Calculated properties

When B4Ge (R-3m) is calculated with vdW-DF2, the computed bandgap is 0.0 eV. We ran MS2 on potassium niobate (Amm2) and found that its computed bandgap is 2.0 eV. When Pb4SSeTe2 (C2/m) (+0.75% uniaxial strain along [100]) is calculated with rev-vdW-DF2, the computed bandgap is 0.5 eV. When Sn2S3Se (P3m1) (under +2.25% shear between [11-20] and [1-100]) is calculated with PBE+D3, the computed bandgap is 0.4 eV. We ran r2SCAN on PdPtSe2 (P-3m1) and found that its computed bandgap is 0.0 eV. We ran PBEsol on LuNi4P2 (P4_2/mnm) and found that its computed bandgap is 0.0 eV. Experiment gives it a band gap of 0 eV (a metal, no gap). When Ga3Al2AsSb4 (Cm) ((001)-plane biaxial strain: -3%) is calculated with PBEsol, the computed bandgap is 0.3 eV. We ran HSE06@PBE on CdSnGe2O7 (C2) and found that its computed bandgap is 3.6 eV. We ran r2SCAN on tin (Fmmm) and found that its computed bandgap is 0.0 eV. In the lab, Sn (Fd-3m) shows a band gap of 0 eV (at an unstated temperature). We ran HSE06@PBE on polar orthorhombic hafnium oxide (Pca2_1) ((001)-plane biaxial strain: -3.6%) and found that its computed bandgap is 6.1 eV. In the lab, unstrained HfO2 (monoclinic, P21/c) shows a band gap of 5.7 eV. When SrCaHfAlO6 (F-43m) (-3% biaxial strain in the (001) plane) is calculated with PBE, the computed bandgap is 0.0 eV. When Hg2Sb2Te5 (P3m1) (P3m1 order with 29% unlike pairs) is calculated with r2SCAN, the computed bandgap is 0.0 eV.